First-principles data

When a Sn substitutional on Ge in Hf2GeSb [P63/mmc] (1 in 8) is calculated with r2SCAN+SOC, the DOS within ~0.4 eV of E_F is 0.439 states/eV per atom. We ran DD-r2SCANH on Ta substituting for Mo in scheelite-type SrMoO4 [I41/a] (1 in 4) and found that its net spin magnetisation per cell is 1 μB. When a neutral Ti-on-Cr antisite defect in Cr3GaTiSe8 [R3m] (26-atom cell, from the pure elements) is calculated with PBEsol, the ΔE_f is -1.79 eV. We ran PBEsol on a Pb substitutional on In in Pd4In3 [R-3] (1 in 12) and found that its DOS within ~0.4 eV of E_F is 0.356 states/eV per atom. We ran optB88-vdW on a neutral Pd vacancy (site 3 of 5) in PtPd12Bi3 [P4/mmm] (32-atom cell, from the pure elements) (remark: doubtful: it includes the strain energy of another functional's geometry) and found that its ΔE_f is 0.26 eV. When TiAu2(101) surface [I4/mmm] (12.7 Å film) is calculated with HISS, the DOS within ~0.2 eV of E_F is 0.315 states/eV per atom, the spin polarisation in the vicinity of the Fermi level is 12.84 % and the largest on-site spin moment is 1.221 μB. When Ga5AlP4As2(010) surface [Cm] (17.5 Å film) is calculated with HISS+SOC, the calculated bandgap energy is 1.90 eV. When Zn2CdIn3P3Se3 [Cm] is calculated with PBEsol, the calculated bandgap energy is 0.69 eV. We ran HSE06 on SrCa2Au3(110) surface [P4/mmm] (10.3 Å film) and found that its DOS within ~0.2 eV of E_F is 0.579 states/eV per atom. We ran LDA on Li4GeO4 (lithium orthogermanate) [Cmcm] (remark: doubtful: it includes the strain energy of another functional's geometry) and found that its ΔE_f is -2.21 eV atom⁻¹. We ran HISS on a Si substitutional on Al in Ta3Ru4Al [P4/mmm] (1 in 4) and found that its DOS within ~0.4 eV of E_F is 0.303 states/eV per atom. We ran PBEsol on CaRh2GaGe [I4mm] and found that its bulk modulus is 110 GPa. Experiment gives undoped BaHfN2 (P4/nmm) a band gap of 2.17 eV (polycrystal, optical absorption edge). We ran HSE06 on an In substitutional on Hf in BaHfN2 [P4/nmm] (1 in 8) (remark: doubtful: the run may have ended in a false, metastable or unconverged electronic or spin state) and found that its calculated width of the largest electronic gap close to E_F is 2.265 eV, its net spin magnetisation per cell is 1 μB and its largest on-site spin moment is 0.245 μB. When NiGeO3(11-20) surface [R-3] (7.4 Å film) is calculated with HSE06, the calculated bandgap energy is 3.55 eV. When a neutral In vacancy in Mn2Pd4InSn [R-3m] (32-atom cell, from the pure elements) is calculated with PBEsol, the ΔE_f is 2.49 eV. We ran SevenNet-0 (machine-learned potential) on Ag2NiGaF8(010) surface [Cmmm] (11.1 Å film) and found that its surface energy σ is 0.10 J/m². We ran r2SCAN on SrAlInGe2O8 [P3] and found that its average electron effective mass is 0.44 m_0. We ran r2SCAN on AlNbO4 [C2/c] and found that its volumetric mass density is 5.383 g cm⁻³, its ⟨d_NN⟩ is 1.847 Å, its a-axis lattice constant is 6.277 Å, its unit cell dimension b is 10.15 Å, its c is 4.694 Å and its conventional-cell β is 130.6 deg. When a neutral Mo vacancy in Mo2Ru4CuAl [R-3m] (32-atom cell) is calculated with r2SCAN+SOC, the DOS within ~0.4 eV of E_F is 0.548 states/eV per atom. We ran Stillinger-Weber (force field) on ordered Hg0.8Zn0.2Se0.4Te0.6 [R3m] and found that its Hill-averaged shear modulus G_H is 16.56 GPa, its polycrystalline Young's modulus (Hill) is 44.55 GPa, its elastic modulus C11 is 69.63 GPa, its elastic modulus C12 is 36.57 GPa, its elastic modulus C13 is 35.24 GPa and its elastic modulus C33 is 79.01 GPa. When the (100) surface of SrInP [P4/nmm] (8.6 Å film) is calculated with PBEsol, the DOS within ~0.2 eV of E_F is 0.358 states/eV per atom. When the (10-10) surface of Cu3Sn2Bi [P63/mmc] (3.6 Å film) is calculated with PBEsol, the DOS within ~0.2 eV of E_F is 0.522 states/eV per atom. We ran r2SCAN on a neutral S vacancy (site 2 of 3) in a sheet of TaWS3Se (36-atom cell) and found that its thickness d from the bottommost to the topmost atom is 3.344 Å, its average displacement of first-nearest-neighbor atoms away from the defect site is -0.069 Å and its maximum host-atom displacement is 0.180 Å. We ran r2SCAN+SOC on a Pb substitutional on In in Mg7In2Ga2 [C2/m] (1 in 6) and found that its DOS within ~0.4 eV of E_F is 0.340 states/eV per atom.